- In$_3$GaTeSeS$_2$ [Pm], superlattice with a 2 + 2 repeat: DFT (PBEsol) average volume per atom 25.1 Å³/atom
- Y$_3$PdZn$_2$ [P4/mmm]: r2SCAN meta-GGA average volume per atom 22.2 Å³/atom
- MgMoN$_2$ [P6$_3$/mmc]: r2SCAN-L average volume per atom 9.7 Å³/atom [lab value: volume 9.68 Å³/atom (298 K, diffraction)]
- ScCu2Ga3 [P6/mmm]: r2SCAN meta-GGA average volume per atom 15.3 Å³/atom
- KAlSb [C2/m]: DFT (PBEsol) average volume per atom 32.2 Å³/atom
- Zr$_3$Ta$_3$AlIr [R3], superlattice with a 1 + 1 repeat: BEEF-vdW average volume per atom 18.8 Å³/atom
- BaCaZrPbO6 [Cm], 1 + 1 superlattice: SevenNet-l3i5 (machine-learned potential) average volume per atom 14.9 Å³/atom
- Rh$_2$AlIn [R-3m], superlattice with a 4 + 4 repeat: r2SCAN meta-GGA average volume per atom 14.9 Å³/atom
- Cu$_2$AuGaSe$_4$ [I-42m]: r2SCAN meta-GGA average volume per atom 22.2 Å³/atom
- NaTmSe$_2$ [R-3m]: r2SCAN meta-GGA average volume per atom 25.1 Å³/atom
- Ag2CuNi [Cmm2], 2 + 2 superlattice: DFT (PBEsol) average volume per atom 13.7 Å³/atom
- CoNiSn [Cmcm]: MACE-MPA-0 (machine-learned potential) average volume per atom 13.8 Å³/atom [lab value: CoNiSn (P63/mmc): volume 12.76 Å³/atom (diffraction)]
- Zn$_2$CrWN$_4$ [P3m1], superlattice with a 1 + 1 repeat: DFT (PBEsol) average volume per atom 9.9 Å³/atom
- Ga4InAlAu2La2 [Pmm2], (1+1) SL: HISS average volume per atom 21.2 Å³/atom
- CuSiAsS [R3m]: r2SCAN meta-GGA average volume per atom 19.0 Å³/atom
- A15 V$_3$Ni: DFT (PBEsol) average volume per atom 12.2 Å³/atom
- Fe$_3$Cd [Pm-3n]: DFT (PBEsol) average volume per atom 13.2 Å³/atom
- L12 SnNi3 [Pm-3m]: MACE-MPA-0 (machine-learned potential) average volume per atom 12.9 Å³/atom [lab value: volume 13.03 Å³/atom (diffraction)]
- tungsten digermanide [I4/mmm]: r2SCAN-L average volume per atom 15.3 Å³/atom
- Cu$_2$InAlS$_2$TeSe [P1], superlattice with a 1 + 1 repeat: r2SCAN meta-GGA average volume per atom 22.6 Å³/atom
- HfTiCo2B6 [Amm2], (1+1) SL: r2SCAN meta-GGA average volume per atom 8.6 Å³/atom
- Ca$_2$Pd$_4$SnGeSi$_2$ [P4mm], superlattice with a 1 + 1 repeat: MACE-MPA-0 (machine-learned potential) average volume per atom 19.3 Å³/atom
- Hf$_4$AgHgN$_2$ [P-3m1], superlattice with a 2 + 2 repeat: PET-OMAD-S (machine-learned potential) average volume per atom 15.8 Å³/atom
- Ir$_2$SiGeP$_2$ [Pm], superlattice with a 1 + 1 repeat: WC average volume per atom 15.4 Å³/atom
- MoWO$_6$ [P3], superlattice with a 1 + 1 repeat: HSE06 hybrid DFT average volume per atom 12.2 Å³/atom
- BaSrIr$_2$ [Pmc2$_1$]: DFT (PBEsol) average volume per atom 28.3 Å³/atom
- Mg$_4$CoCu$_3$ [P4/mmm]: PET-OMat-S (machine-learned potential) average volume per atom 15.1 Å³/atom
- NbAlCo$_4$ [F-43m], superlattice with a 1 + 1 repeat: PET-OMat-S (machine-learned potential) average volume per atom 12.2 Å³/atom
- Hf$_2$RhAu$_3$ [P4mm]: DFT (PBEsol) average volume per atom 17.5 Å³/atom
- InBiTeSe [P3m1], superlattice with a 3 + 3 repeat: PET-OMAD-S+D3(BJ) (machine-learned potential) average volume per atom 27.9 Å³/atom
- Ti$_2$Al$_3$Pt$_3$ [R-3m], superlattice with a 1 + 1 repeat: HSEsol average volume per atom 14.7 Å³/atom
- CdTiGa$_2$ [P4/mmm]: MACE-MPA-0 (machine-learned potential) average volume per atom 16.9 Å³/atom